According to PBE+D3, 2-MnP4 has a net spin moment of 0.0 μB/atom.
When CsBr (Pm-3m) is measured, the zone-centre LO phonon is 113 cm⁻¹ (CsCl type). According to r²SCANh, CsCl-type CsBr [Pm-3m] has a highest zone-center phonon frequency with LO-TO splitting of 110 cm^-1 and a wavenumber of the LO mode at the zone centre of 110 cm^-1.
In the lab, CeMoO4Cl (Pc) shows a volume of 15.71 Å³/atom (297 K, diffraction). According to PBE+U, CeMoO4Cl [Pc] has a volume of 16 Å3/atom.
Experiment gives GdAlO3 (Pnma) an ordered moment of 6.1 μB (for Gd, below 0.83 of the Néel temperature, neutron diffraction). According to r²SCAN+D3, GdAlO3 perovskite [Pnma] has a m_spin(Gd) of 6.86 μB.
Experimentally, CeRhAs (Pnma) has a = 7.535, b = 4.308, c = 7.365 Å (diffraction, on the paper's own axes). According to optB88-vdW, CeRhAs [Pnma] has a unit-cell parameter a of 7.593 Å, a cell length b of 4.409 Å and a c of 7.288 Å.
Measurements on FeSb2O4 (P42/mbc) find a highest zone-centre phonon of 709 cm⁻¹ (polarised Raman). At the r²SCAN+D3 level, FeSb2O4 [P42/mbc] (remark: D3 may have made this false; without LO-TO splitting) shows a highest optical phonon frequency at Γ of 713 cm^-1.
In the lab, Si (Fd-3m) shows a = 5.431 Å (cubic (FCC lattice)). According to BEEF-vdW, diamond cubic Si [Fd-3m] has a unit-cell parameter a of 5.460 Å.
Experiment gives Ba2BiInSe5 (Cmc21) a band gap of 1.4 eV. According to r²SCANh, Ba2BiInSe5 [Cmc21] has a theoretical E_gap of 1.9 eV.